Formula	Symmetry	Case	Functional	Remark	Result	lab value
triclinic SbAs$_{2}$S$_{4}$	#1	-	at 0 K, r2SCAN+rVV10	-	maximum clamped Pockels coefficient r^S 23.07 pm/V; largest product of refractive index cubed and clamped Pockels coefficient 737.6 pm/V; best-direction ratio of clamped n³r to the dielectric constant along the field 30.72 pm/V	-
sulvanite copper niobium sulfide	-	-	ensemble Monte Carlo (on r2SCAN's valleys corrected by HSE06)	still rising where the simulation ends	electron v$_{d}$,max (600 K) 0.277 10⁷ cm/s	-
Na5GaGe2	P21/m	-	DD-RSH-CAM with spin-orbit coupling	-	calculated E$_{g}$^dir − E$_{g}$ (DD-RSH-CAM) 0.60 eV	-
orthorhombic YAu	#63	(110) surface plane	r²SCAN	-	surface energy per unit area 1.2 J m-2	-
rhombohedral Ni$_{6}$Rh$_{7}$	#166	-	r²SCAN	-	calculated band-gap energy 0.0 eV	-
monoclinic Li$_{2}$ZnGeO$_{4}$ (lithium zinc germanate)	#7	-	HSE	-	calculated minimum vertical gap between the valence and conduction bands 5.10 eV; calculated band gap with SOC 5.09 eV; ρ 4.12 g cm⁻³; E$_{hull}$ (compound itself excluded from the hull) -36 meV/atom	-
monoclinic BaW$_{2}$O$_{6}$	#12	-	r2SCAN with the gap of HSE06, with independent particles	-	imaginary refractive index k of the film at 365 nm 0.35; film refractive index at 365 nm 2.23	-
CuCrO4	P-1	-	Boltzmann equation in r2SCAN+U	-	off-diagonal share of the phonon thermal conductivity at 300 K in an r2SCAN+U BTE calculation 6.28 %; average frequency-normalised phonon broadening at 300 K from r2SCAN+U Boltzmann transport calculations 2.33 %	-
pyrite-type GeN$_{2}$	-	-	r²SCAN	-	ΔH$_{f}$ 0.2 eV atom⁻¹	-
rutile GeO2	P42/mnm	-	Slack's formula on r2SCAN's elastic constants	-	Slack-model lattice thermal conductivity κ$_{L}$ at 300 K 44.2 W/(m·K)	GeO2 (P42/mnm): thermal conductivity = 52.9 W/(m K) (film, 1100 nm, along c, 300 K, time-domain thermoreflectance)
monoclinic HfSe$_{3}$ (hafnium triselenide)	#11	-	HSE06+D3	-	volume 22 Å^3/atom	-
orthorhombic MgHg$_{2}$S$_{3}$	#44	-	r2SCAN+rVV10	-	r2SCAN-BTE κ$_{l}$ ∥ a at 300 K 1.61 W/(m·K); lattice thermal conductivity along the b axis at 300 K (BTE, r2SCAN) 0.48 W/(m·K); κ$_{L}$,c(300 K) from DFT (r2SCAN) + phonon BTE 0.66 W/(m·K); phonon mean free path at 50% cumulative lattice thermal conductivity at 300 K (BTE, r2SCAN) 7.0 nm; r2SCAN-BTE orientationally averaged lattice thermal conductivity at 300 K in the isotopically pure limit 0.92 W/(m·K); four-phonon scattering rate of heat-carrying phonons normalized to their total rate at 300 K (Boltzmann equation, r2SCAN functional) 33.6 %	-
Bi4CdSe7	P21/m	temperature: 300	Boltzmann equation in r2SCAN+rVV10	-	BTE-calculated mean phonon thermal conductivity κ$_{ph}$ at 300 K using the r²SCAN functional 0.57 W/(m·K); lattice thermal conductivity along the least conductive direction at 300 K (BTE, r2SCAN) 0.34 W/(m·K); lattice thermal conductivity anisotropy ratio κ$_{max}$/κ$_{min}$ at 300 K (BTE, r2SCAN) 2.51; mean phonon Γ/ω at 300 K (r2SCAN BTE) 7.58 %; r2SCAN BTE coherent share of κ$_{lat}$ at 300 K 48.36 %	-
monoclinic Sn$_{5}$Se$_{7}$	#12	-	Boltzmann equation in r2SCAN	-	r2SCAN BTE coherent share of κ$_{lat}$ at 300 K 17.88 %; mean phonon Γ/ω at 300 K (r2SCAN BTE) 4.25 %	-
tetragonal Bi$_{2}$OS$_{2}$	#129	-	Boltzmann equation in r2SCAN+rVV10	-	r2SCAN BTE coherent share of κ$_{lat}$ at 300 K 8.86 %; lattice thermal conductivity anisotropy ratio κ$_{max}$/κ$_{min}$ at 300 K (BTE, r2SCAN) 4.13; lattice thermal conductivity along the least conductive direction at 300 K (BTE, r2SCAN) 0.95 W/(m·K); mean phonon Γ/ω at 300 K (r2SCAN BTE) 4.97 %; BTE-calculated mean phonon thermal conductivity κ$_{ph}$ at 300 K using the r²SCAN functional 2.92 W/(m·K)	-
orthorhombic LaHg$_{2}$Te	#63	-	r2SCAN+rVV10	-	ΔH$_{f}$ -1.0 eV atom⁻¹	-
orthorhombic Y$_{4}$AsS$_{2}$	#63	-	r²SCAN	-	net magnetization 0.0 μB/atom	-
Na4Au3Ga	I4/mcm	-	r2SCAN, from the Fermi surface	-	average plasma frequency 3.32 eV	-
monoclinic Sc$_{8}$C$_{2}$N$_{3}$	#12	-	r²SCAN	-	electron–phonon coupling constant times mean square phonon energy in r2SCAN 315 meV²; electron-phonon-coupling-weighted log-average phonon energy 38.0 meV	-
V$_{2}$GaN MAX phase	-	(10-12) surface plane	r²SCAN	-	surface energy per unit area 1.8 J m-2	-
cubic InAl$_{3}$As$_{4}$	#215	-	r2SCANh	without LO-TO splitting	top zone-centre optical mode 373 cm^-1	-
monoclinic Y$_{2}$Zr$_{3}$Si$_{4}$	#14	-	r²SCAN	-	ΔH$_{f}$ -0.9 eV atom⁻¹	-
Cu2BeSnTe4	I-42m	temperature: 300	r²SCAN	-	four-phonon scattering rate of heat-carrying phonons normalized to their total rate at 300 K (Boltzmann equation, r2SCAN functional) 13.7 %; phonon mean free path at 50% cumulative lattice thermal conductivity at 300 K (BTE, r2SCAN) 236.7 nm	-
tetragonal YAgF$_{4}$	#123	(001) surface plane	r²SCAN	-	surface energy per unit area 0.6 J m-2	-